Simulation summary

formula & space group & theory & volume [Å³ per atom] & measured \\
\hline
CaSbO2I & P21/m & r2SCAN meta-GGA & 22.2 & - \\
Y2Ni2I & P-3m1 & r2SCAN+rVV10 & 24.7 & - \\
Cs3TeI & P2_1/m & r2SCAN+rVV10 & 52.0 & - \\
SmIrSi & Pnma & r2SCAN meta-GGA & 18.4 & - \\
Rh2InGe & Pmmn & GGA-PBEsol & 16.9 & - \\
BaRu2Sb2 & I4/mmm & r2SCAN+rVV10 & 24.1 & - \\
tantalum dioxychloride (TaO2Cl) & Cmcm & r2SCAN+rVV10 & 15.8 & - \\
Cs2ZnS2 & Ibam & r2SCAN+rVV10 & 31.4 & - \\
Mg2InNbO6 & R3 & r2SCAN+rVV10 & 11.2 & - \\
hR24-tungsten triboride & - & r2SCAN meta-GGA & 9.1 & - \\
TlCl2 & I41/a & r2SCAN+rVV10 & 30.5 & - \\
ScMg3 & Amm2 & r2SCAN meta-GGA & 23.2 & - \\
PrMgGa & P-62m & r2SCAN meta-GGA & 24.6 & volume = 24.39 Å³/atom (diffraction) \\
ScGaS3 & R-3m & HSE06+D3 & 20.9 & - \\
ScRu3C & Pm-3m & r2SCAN meta-GGA & 13.3 & - \\
Li3TaTe4 & P-43m & r2SCAN+rVV10 & 34.6 & - \\
KAgPtCl6 & R3 & r2SCAN+rVV10 & 23.6 & - \\
TlScSe2 & R-3m & HSE06+D3 & 24.7 & - \\
CrTi6S8 & Pm & r2SCAN meta-GGA & 16.2 & - \\
CuZn3Te4 & P6_3mc & GGA-PBE & 28.4 & - \\
Ca26PoS27 & I4/mmm & r2SCAN meta-GGA & 23.4 & - \\
Pt5PbP & P4/mmm & r2SCAN meta-GGA & 16.5 & - \\
BaLaNi2N2 & Pmc2_1 & r2SCAN meta-GGA & 18.0 & - \\
PdGeP & P2_13 & r2SCAN meta-GGA & 17.2 & - \\